crystal & space group & system & theory & result & measured \\
\hline
CuGaI4 & P2/m & - & r²SCAN+D3(BJ) & volume 31.0 Å³ per atom & CuGaI4 (I-4): volume = 35.91 Å³/atom (diffraction) \\
BiAuPdSn & P3m1 & - & r2SCAN & density of states within about 0.2 eV of the Fermi level 0.397 states/eV per atom; mean Fermi velocity 9.498 10⁵ m/s & - \\
CuMn2AsSe4 & Cm & - & PBEsol & mean distance from the As site to its 5 nearest neighbours 2.811 Å & - \\
A-gadolinium oxide & - & +1% biaxial strain in the (0001) plane & PET-OMat-S (machine-learned potential) & volume 14.6 Å³ per atom & unstrained Gd2O3 (Ia-3): volume = 15.80 Å³/atom (293 K, diffraction) \\
Mg10TlGa & C2, #5 & - & PET-MAD-S 1.6 (machine-learned potential) & volume 22.1 Å³ per atom & - \\
Ni3Fe & I4/mmm & - & PET-OMat-S (machine-learned potential) & formation energy -0.07 eV per atom & - \\
Ag3Sb & Pmm2, #25 & +1.5% shear strain between [001] and [010] & SCAN & density of states within about 0.2 eV of the Fermi level 0.279 states/eV per atom; mean Fermi velocity 9.654 10⁵ m/s & - \\
Ge9Si & R3m & -1.5% biaxial strain in the (10-10) plane & PET-MAD-S 1.6 (machine-learned potential) & volume 22.2 Å³ per atom & - \\